PBE+D3(BJ) run on indium monosulfide (InS) (R3m, No. 160) (remark: without LO-TO splitting) finished: highest zone-center phonon frequency = 289 cm⁻¹ [lab value: InS (Pnnm): highest zone-centre phonon = 317.6 cm⁻¹ (single crystal, 300 K, Raman scattering)]
HSE06@PBE run on ordered In0.5Ga0.25Al0.25N (Pm, No. 6), +1% uniaxial deformation along [010] finished: computed smallest direct gap = 1.701 eV
EAM (force field) run on A15 Zr3Au (Pm-3n, No. 223) (remark: without LO-TO splitting) finished: highest zone-center phonon frequency = 264 cm⁻¹
HSE06@PBE run on Sn2GeMgO4, 2D form finished: computed band gap = 3.3 eV
PBE run on ordered Sn0.5Ge0.25Si0.25 (P3m1, No. 156), pressure: 3 GPa finished: computed band gap = 0.0 eV
PBEsol run on As2S3, sheet, +2% uniaxial strain in its plane, at right angles to a shortest lattice vector finished: ionization potential = 5.8 eV
PBE run on Na3CoO3 (I-43m, No. 217), -2.25% uniaxial deformation along [001] finished: density = 2.659 g/cm³, mean distance to the nearest neighbour = 2.020 Å, shortest distance from Co to its first shell of neighbours = 1.781 Å, longest distance from Co to its first shell of neighbours = 1.787 Å, mean transverse strain = 0.694 %
LDA run on 1T-nickel ditelluride, +2% biaxial strain parallel to (0001), zero out-of-plane strain (remark: without LO-TO splitting) finished: highest zone-center phonon frequency = 213 cm⁻¹
PBEsol run on antifluorite potassium selenide finished: static dielectric constant = 6
PBE run on CoPd2Pt (Cm, No. 8) finished: net magnetic moment = 0.7 μB per atom
optB86b-vdW run on ordered Hf0.5Zr0.5VSi2 (Pmmm, No. 47) finished: density of states within about 0.2 eV of the Fermi level = 0.569 states/eV per atom
PBE0@PBE run on La2LuAlO6 (C2/m, No. 12), -3.6% axial strain along [010] at fixed cross-section finished: computed smallest direct gap = 6.916 eV